LiVTe$_{2}$ (P6$_{3}$/mmc, #194), +1% (0001) biaxial strain by HSE06 -> lattice constant a 3.686 Å, lattice constant c 14.51 Å, density 6.093 g/cm³, mean distance to the nearest neighbour 2.747 Å, shortest distance from Te to its first shell of neighbours 2.695 Å, longest distance from Te to its first shell of neighbours 2.901 Å
ZrCdGa2 (P4/mmm), at 1.5 GPa by r²SCAN -> lattice constant a 4.233 Å, lattice constant c 4.009 Å, density 7.930 g/cm³, mean distance to the nearest neighbour 2.915 Å, mean distance from the Cd site to its 12 nearest neighbours 2.941 Å
NbRh$_{2}$Al$_{3}$ (P4/mmm, #123), +2% (001) biaxial strain by r²SCAN -> lattice constant a 3.008 Å, lattice constant c 9.703 Å, density 7.182 g/cm³, mean distance to the nearest neighbour 2.625 Å, shortest distance from Al to its first shell of neighbours 2.574 Å, longest distance from Al to its first shell of neighbours 3.008 Å
germanium ditelluride (GeTe$_{2}$) (P2$_{1}$/c, #14) by r2SCAN+D3(BJ) -> lattice constant a 7.249 Å, lattice constant b 8.379 Å, lattice constant c 6.964 Å, density 5.427 g/cm³, mean distance to the nearest neighbour 2.598 Å, β of the conventional cell 108.5 °
BaSc$_{2}$As$_{2}$ (I4/mmm, #139) by r²SCAN -> lattice constant a 4.436 Å, lattice constant c 13.77 Å, density 4.621 g/cm³, mean distance to the nearest neighbour 2.902 Å
In$_{4}$AuSb$_{5}$ (Imm2, #44) by r²SCAN -> lattice constant a 4.617 Å, lattice constant b 23.06 Å, lattice constant c 6.377 Å, density 6.188 g/cm³, mean distance to the nearest neighbour 2.771 Å, mean distance from Sb to its 4 nearest neighbours 2.807 Å
GdAgO$_{2}$ (R$\bar{3}$m, #166) by PBEsol -> lattice constant a 3.563 Å, lattice constant c 18.36 Å, density 7.331 g/cm³, mean distance to the nearest neighbour 2.096 Å
magnesium molybdate (MgMoO$_{4}$) (C2/c, #15) by r²SCAN (remark: doubtful: two programs disagree under PBEsol) -> lattice constant a 10.78 Å, β of the conventional cell 113.5 °, mean distance from the Mg site to its 2 nearest neighbours 1.984 Å
Sr$_{3}$Sc$_{2}$O$_{6}$ (I4/mmm, #139), +1.2% (001) biaxial strain by r²SCAN -> lattice constant a 4.105 Å, lattice constant c 19.91 Å, density 4.442 g/cm³, mean distance to the nearest neighbour 2.140 Å, shortest distance from Sr to its first shell of neighbours 2.404 Å, longest distance from Sr to its first shell of neighbours 2.637 Å
orthorhombic AgCs2NbSe4 (Fddd, no. 70) by PBEsol -> lattice constant a 6.017 Å, lattice constant b 14.45 Å, lattice constant c 25.02 Å, density 4.777 g/cm³, mean distance to the nearest neighbour 2.738 Å, mean distance from Nb to its 4 nearest neighbours 2.417 Å; vs experiment: a = 6.11 Å (on the paper's own axes)
CuPtF$_{6}$ (R$\bar{3}$, #148) by r²SCAN -> lattice constant a 4.943 Å, lattice constant c 13.75 Å, density 6.379 g/cm³, mean distance to the nearest neighbour 1.957 Å, shortest distance from Pt to its first shell of neighbours 1.952 Å, longest distance from Pt to its first shell of neighbours 1.952 Å
LiCaZn4Ga2Al2 (C222) by r²SCAN (remark: doubtful: the k-mesh, or the interpolation on it, may be too coarse) -> lattice constant a 5.637 Å, lattice constant c 5.564 Å
cobalt monosilicide (CoSi) (P2$_{1}$/c, #14) by r²SCAN -> lattice constant a 4.317 Å, lattice constant b 4.337 Å, lattice constant c 5.139 Å, density 6.851 g/cm³, mean distance to the nearest neighbour 2.281 Å, β of the conventional cell 118.7 °; vs experiment: CoSi (P213): density = 6.56 g/cm³ (300 K)
Cs$_{3}$K$_{2}$AuSb$_{2}$ (R$\bar{3}$m, #166), +1.2% (0001) biaxial strain by r²SCAN -> lattice constant a 6.325 Å, lattice constant c 29.27 Å, density 4.507 g/cm³, mean distance to the nearest neighbour 3.326 Å, shortest distance from K to its first shell of neighbours 3.598 Å, longest distance from K to its first shell of neighbours 3.908 Å
In$_{3}$P$_{2}$As (P3m1, #156) by r²SCAN -> lattice constant a 4.223 Å, lattice constant c 10.35 Å, density 5.001 g/cm³, mean distance to the nearest neighbour 2.570 Å
Hf$_{2}$WAu (Cmmm, #65) by r²SCAN -> lattice constant a 4.770 Å, lattice constant b 4.763 Å, lattice constant c 6.627 Å, density 16.27 g/cm³, mean distance to the nearest neighbour 2.876 Å, mean distance from Au to its 8 nearest neighbours 2.957 Å
NaMgRhH6 (F-43m) by r²SCAN -> lattice constant a 6.797 Å, density 3.306 g/cm³, mean distance to the nearest neighbour 1.810 Å
ferroelectric lithium tantalate (R3c, #161) by r²SCAN -> lattice constant a 5.137 Å, lattice constant c 13.80 Å, density 7.452 g/cm³, mean distance to the nearest neighbour 1.936 Å; vs experiment: a = 5.152, c = 13.778 Å (stoichiometric composition), density = 7450 kg/m³ (single crystal, trigonal 3m)
germania (GeO$_{2}$) (Ima2, #46) by r²SCAN (remark: doubtful: two programs disagree under PBEsol) -> lattice constant a 10.90 Å, lattice constant b 8.323 Å, mean distance to the nearest neighbour 1.736 Å, shortest distance from Ge to its first shell of neighbours 1.727 Å, longest distance from Ge to its first shell of neighbours 1.751 Å
Rb$_{4}$HCl$_{3}$ (Cmmm, #65), under an applied pressure of 8 GPa by r²SCAN -> lattice constant a 8.504 Å, lattice constant b 11.86 Å, lattice constant c 4.141 Å, density 3.572 g/cm³, mean distance to the nearest neighbour 2.881 Å, shortest distance from H to its first shell of neighbours 2.781 Å
InGaAlP$_{3}$ (P3m1, #156) by r²SCAN -> lattice constant a 3.961 Å, lattice constant c 9.751 Å, density 3.816 g/cm³, mean distance to the nearest neighbour 2.390 Å, shortest distance from In to its first shell of neighbours 2.490 Å, longest distance from In to its first shell of neighbours 2.547 Å
ordered PbS$_{0.4}$Se$_{0.4}$Te$_{0.2}$ (R3m, #160) by PBEsol -> lattice constant a 4.305 Å, lattice constant c 52.70 Å, density 8.161 g/cm³, mean distance to the nearest neighbour 3.019 Å
magnesium boron nitride (Mg$_{3}$BN$_{3}$) (P6$_{3}$/m, #176) by r²SCAN -> lattice constant a 6.028 Å, lattice constant c 4.465 Å, density 2.972 g/cm³, mean distance to the nearest neighbour 1.737 Å, shortest distance from N to its first shell of neighbours 1.501 Å, longest distance from N to its first shell of neighbours 1.501 Å; vs experiment: Mg3BN3 (hexagonal, Mg3BN3(I), low-pressure phase, P63/mmc): density = 2.39 g/cm³
Sc3Al2N5 (R-3m), +1% biaxial strain in the (0001) plane by HSE06 -> lattice constant a 3.092 Å, lattice constant c 37.06 Å, density 4.203 g/cm³, mean distance to the nearest neighbour 2.152 Å, shortest distance from N to its first shell of neighbours 2.111 Å, longest distance from N to its first shell of neighbours 2.215 Å